PET-MAD-S 1.6 (machine-learned potential) gives NiAs-type titanium arsenide (under biaxial strain of -0.8% in the (0001) plane) a mean atomic volume of 17.5 Å^3/atom.
r2SCAN gives HfTi₂CN₂ (I4/mmm) (uniaxial strain ∥ [001]: -3%) a mean atomic volume of 10.4 Å^3/atom.
PET-OMat-S (machine-learned potential) gives GeSi₂O₆ (C2) a mean atomic volume of 13.6 Å^3/atom.
TPSS gives WSi₂C₃ (P3m1) a mean atomic volume of 11.2 Å^3/atom.
PET-MAD-S 1.6 (machine-learned potential) gives ordered W₀.₁₂₅Mo₀.₈₇₅ (P2/m) (under biaxial strain of -2.4% in the (100) plane) a mean atomic volume of 15.4 Å^3/atom.
GFN1-xTB (tight binding) predicts that wurtzite aluminum arsenide (under biaxial strain of +3.6% in the (101̄0) plane) has a mean atomic volume of 22.6 Å^3/atom. As measured, unstrained AlAs (F-43m) has a volume of 22.67 Å³/atom (diffraction).
PBE gives ordered Ga₀.₇₅Al₀.₂₅ (I4/mmm) a mean atomic volume of 18.3 Å^3/atom.
PBEsol predicts that Co₄Rh (R3̄m) (uniaxial strain ∥ [0001]: +1.5%) has a mean atomic volume of 11.3 Å^3/atom.
SevenNet-0 (machine-learned potential) gives gallium oxide (Ga₂O₃) (R3̄) (uniaxial strain ∥ [0001]: -2.4%) a mean atomic volume of 10.4 Å^3/atom. As measured, unstrained Ga2O3 (C2/m) has a volume of 10.44 Å³/atom (273 K, diffraction).
WC predicts that L12 titanium trialuminide has a mean atomic volume of 15.5 Å^3/atom.
PET-OMat-S (machine-learned potential) predicts that PdPtTa₆ (P4/mmm) has a mean atomic volume of 17.4 Å^3/atom.
PBEsol predicts that rhombohedral Bi (R-3m) has a mean atomic volume of 34.4 Å^3/atom. As measured, it has a volume of 35.39 Å³/atom (diffraction).
PBEsol predicts that Ca₂RbAsSe (I4̄m2) has a mean atomic volume of 38.8 Å^3/atom.
GFN1-xTB (tight binding) gives ordered Sn₀.₅Ge₀.₅ (Imm2) (under biaxial strain of +2% in the (010) plane) a mean atomic volume of 29.0 Å^3/atom.
PET-OMat-S (machine-learned potential) gives Al₂PtRh (P4/mmm) a mean atomic volume of 14.1 Å^3/atom.
PBE+D3(BJ) predicts that GaInPAs (P3m1) has a mean atomic volume of 24.2 Å^3/atom.